Computed values

Formula	Space group	System	experiment	Method	Result
Ag2CoSn	P4/nmm	-	-	PBEsol	theoretical density 10.22 g/cm3; mean NN distance 2.686 angstrom; lattice parameter along the a axis 4.078 angstrom; lattice parameter c 7.686 angstrom; average Co-site bond length (12 nearest neighbors) 2.724 angstrom
B1 sodium fluoride	-	-	density = 2.78 g/cm³ (villiaumite), a = 4.634 Å (powder, X-ray diffraction)	PBE	theoretical density 2.692 g/cm3; mean NN distance 2.348 angstrom; lattice parameter along the a axis 4.697 angstrom; average Na-site bond length (6 nearest neighbors) 2.348 angstrom
Ga3B3N5As	P3m1	-	-	PBE+D3(BJ)	theoretical density 5.374 g/cm3; mean NN distance 1.747 angstrom; lattice parameter along the a axis 2.801 angstrom; lattice parameter c 17.57 angstrom; mean first-shell distance at the As site 2.453 angstrom
ErNiSb	F-43m	-	a = 6.247 Å (half-Heusler, MgAgAs type)	PBE	theoretical density 8.966 g/cm3; mean NN distance 2.755 angstrom; lattice parameter along the a axis 6.363 angstrom; average Er-site bond length (4 nearest neighbors) 2.755 angstrom
PbGe2C	P3m1	-	-	rev-vdW-DF2	theoretical density 7.714 g/cm3; mean NN distance 2.241 angstrom; lattice parameter along the a axis 3.246 angstrom; mean first-shell distance at the Pb site 2.455 angstrom
ordered Si0.5Ge0.5	Pmma	-	-	r²SCAN	theoretical density 3.920 g/cm3; mean NN distance 2.385 angstrom
Nb3Si5C4Ge4	Pm	-	-	PBEsol	theoretical density 5.735 g/cm3; mean NN distance 2.120 angstrom; lattice parameter along the a axis 5.142 angstrom; b 3.021 angstrom; lattice parameter c 14.17 angstrom; ∠(a, c) of the conventional cell 94.67 degrees
marcasite-type ruthenium diantimonide	-	-	density = 9.063 g/cm³ (loellingite, 298 K), a = 5.951, b = 6.674, c = 3.179 Å (X-ray diffraction, on the paper's own axes)	r²SCAN	theoretical density 8.875 g/cm3; mean NN distance 2.643 angstrom; lattice parameter along the a axis 5.977 angstrom; b 6.713 angstrom; lattice parameter c 3.214 angstrom; average Sb-site bond length (4 nearest neighbors) 2.715 angstrom
ordered Al0.625Ga0.375	C2/m	-	-	PBEsol	theoretical density 4.257 g/cm3; mean NN distance 2.793 angstrom; b 5.652 angstrom; lattice parameter c 5.586 angstrom; ∠(a, c) of the conventional cell 122.3 degrees; average Al-site bond length (12 nearest neighbors) 2.876 angstrom
TiWS2Se2	P-6m2	-	-	PBE+D3(BJ)	theoretical density 6.624 g/cm3; mean NN distance 2.480 angstrom; lattice parameter along the a axis 3.291 angstrom; lattice parameter c 12.13 angstrom; average W-site bond length (6 nearest neighbors) 2.536 angstrom
CdZnSe2	P-4m2	-	-	PBEsol	theoretical density 5.534 g/cm3; mean NN distance 2.501 angstrom; lattice parameter along the a axis 4.125 angstrom; lattice parameter c 5.919 angstrom; closest interatomic contact involving cadmium 2.622 angstrom
Na2MnF4	I4/mmm	-	-	PBEsol	theoretical density 2.941 g/cm3; mean NN distance 2.083 angstrom; lattice parameter along the a axis 4.111 angstrom; lattice parameter c 11.82 angstrom; average Na-site bond length (9 nearest neighbors) 2.727 angstrom
TiMoCo4	F-43m	-	-	PBEsol	theoretical density 8.970 g/cm3; mean NN distance 2.444 angstrom; lattice parameter along the a axis 6.550 angstrom; average Ti-site bond length (16 nearest neighbors) 2.745 angstrom
ReWMo2O12	Imm2	-	-	LDA	theoretical density 5.819 g/cm3; mean NN distance 1.821 angstrom; lattice parameter along the a axis 7.485 angstrom; b 7.488 angstrom; lattice parameter c 7.678 angstrom; average Re-site bond length (6 nearest neighbors) 1.874 angstrom
GaSbBN3	P3m1	-	-	rev-vdW-DF2	theoretical density 4.737 g/cm3; mean NN distance 1.858 angstrom; lattice parameter along the a axis 3.007 angstrom; lattice parameter c 21.86 angstrom; average Sb-site bond length (3 nearest neighbors) 2.084 angstrom
lanthanum ferrite (LaFeO3)	Imma	-	LaFeO3 (orthorhombic perovskite, Pbnm setting, Pnma): density = 6.656 g/cm³ (X-ray density)	PBEsol	theoretical density 7.198 g/cm3; mean NN distance 2.030 angstrom; lattice parameter along the a axis 5.385 angstrom; b 7.615 angstrom; lattice parameter c 5.462 angstrom; average Fe-site bond length (6 nearest neighbors) 1.933 angstrom
CuAl2-type chromium diantimonide	-	spins alternating (100) planes	CrSb2 (loellingite, Pnnm): density = 7.25 g/cm³ (80 K)	PBE	theoretical density 8.110 g/cm3; mean NN distance 2.834 angstrom
BeHgZn2Te4	I-42m	-	-	PBEsol	theoretical density 6.331 g/cm3; mean NN distance 2.593 angstrom; lattice parameter along the a axis 6.047 angstrom; lattice parameter c 24.41 angstrom
Ti2Al3C4	P6_3/mmc	-	-	PBE	theoretical density 3.813 g/cm3; mean NN distance 2.047 angstrom; lattice parameter along the a axis 3.255 angstrom; lattice parameter c 21.34 angstrom; average Ti-site bond length (6 nearest neighbors) 2.281 angstrom
GeTeS4	Cmmm	-	-	PBEsol	theoretical density 4.090 g/cm3; mean NN distance 2.454 angstrom; lattice parameter along the a axis 8.483 angstrom; b 8.639 angstrom; lattice parameter c 3.639 angstrom; mean first-shell distance at the S site 2.612 angstrom
ordered SnHf0.5Ti0.5O3	Fm-3m	-	-	r²SCAN	theoretical density 7.207 g/cm3; mean NN distance 2.141 angstrom; lattice parameter along the a axis 8.020 angstrom; average Sn-site bond length (12 nearest neighbors) 2.836 angstrom
fcc Ir	Fm-3m	-	density = 22.56 g/cm³ (fcc), a = 3.83 Å	PBE	theoretical density 21.97 g/cm3; mean NN distance 2.739 angstrom; lattice parameter along the a axis 3.873 angstrom; average Ir-site bond length (12 nearest neighbors) 2.739 angstrom
GaInBN3	P3m1	-	-	PBE	theoretical density 5.911 g/cm3; mean NN distance 1.786 angstrom; lattice parameter along the a axis 3.137 angstrom; lattice parameter c 7.822 angstrom; average In-site bond length (4 nearest neighbors) 2.103 angstrom
Pb3Hf3N8	Imm2	-	-	PBE	theoretical density 10.21 g/cm3; mean NN distance 2.181 angstrom; lattice parameter along the a axis 6.582 angstrom; b 6.587 angstrom; lattice parameter c 9.525 angstrom; mean first-shell distance at the Pb site 2.303 angstrom